Computed values

Formula	Symmetry	observed	Theory	Result
2Ha-TaSe2	-	volume = 21.58 Å³/atom (diffraction)	rev-vdW-DF2	average volume per atom 22.3 Å³ per atom
PbMgEu	#62	-	HSE06 hybrid DFT	calculated energy band gap 0.00 eV